{"formula": "Pb1 S1 Se1 Sn1", "sg": "R3m, No. 160", "case": "-2% isotropic strain within the (0001) plane", "xc": "SevenNet-0 (machine-learned potential)", "volume [Å^3/atom]": 27.5}
{"formula": "ZrNbVW", "sg": "F-43m", "xc": "AM05", "volume [Å^3/atom]": 16.7}
{"formula": "Ag2 Cu1 Pt1", "sg": "Cmmm, No. 65", "xc": "MS-PBEl", "volume [Å^3/atom]": 15.2}
{"formula": "diamond (carbon)", "case": "+3% isotropic strain within the (110) plane", "xc": "DFT-LDA", "volume [Å^3/atom]": 5.8, "observed": "unstrained C (Fd-3m): volume = 5.67 Å³/atom (293 K, diffraction)"}
{"formula": "indium arsenate", "sg": "Cmmm, No. 65", "xc": "HSE06 hybrid DFT", "volume [Å^3/atom]": 10.9}
{"formula": "Ba1 Nb2 O8 Ti1", "sg": "P-3m1, No. 164", "xc": "GGA-PBEsol", "volume [Å^3/atom]": 16.7}
{"formula": "Ga2 Ir2 Mg1 Y1", "sg": "P-3m1, No. 164", "case": "-2% isotropic strain within the (0001) plane", "xc": "r2SCAN+D3(BJ)-ATM+SOC", "volume [Å^3/atom]": 17.0}
{"formula": "cubic perovskite BaFeO3", "xc": "r2SCAN meta-GGA", "volume [Å^3/atom]": 12.2, "observed": "BaFeO3 (R3m): volume = 13.08 Å³/atom (293 K, diffraction)"}
{"formula": "Fe2 Mn1 Nb3 Ru6", "sg": "Immm, No. 71", "xc": "GGA-PBEsol", "volume [Å^3/atom]": 14.2}
{"formula": "Mg1 Te4 Zn3", "sg": "P-43m, No. 215", "case": "-3% isotropic strain within the (110) plane", "xc": "r2SCAN meta-GGA", "volume [Å^3/atom]": 28.8}
{"formula": "C1 Hf3 Pb1", "sg": "Cmcm, No. 63", "xc": "HSE12s", "volume [Å^3/atom]": 18.8}
{"formula": "Ag1 In4", "sg": "C2/m, No. 12", "xc": "r2SCAN meta-GGA", "volume [Å^3/atom]": 23.9}
{"formula": "barium fluoride", "sg": "P-62m, No. 189", "xc": "GGA-PBEsol", "volume [Å^3/atom]": 17.3, "observed": "BaF2 (Fm-3m): volume = 19.86 Å³/atom (diffraction)"}
{"formula": "GaAl3Sb4", "sg": "Amm2", "xc": "PBEsol+D3(BJ)", "volume [Å^3/atom]": 28.3}
{"formula": "β-cristobalite silica", "sg": "I-42d, No. 122", "case": "+1.5% isotropic strain within the (110) plane", "xc": "MACE-MPA-0 (machine-learned potential)", "volume [Å^3/atom]": 16.2, "observed": "unstrained SiO2 (P3221): volume = 12.58 Å³/atom (298 K, diffraction)"}
{"formula": "NiAu3", "sg": "P4/mmm", "xc": "AM05", "volume [Å^3/atom]": 15.5}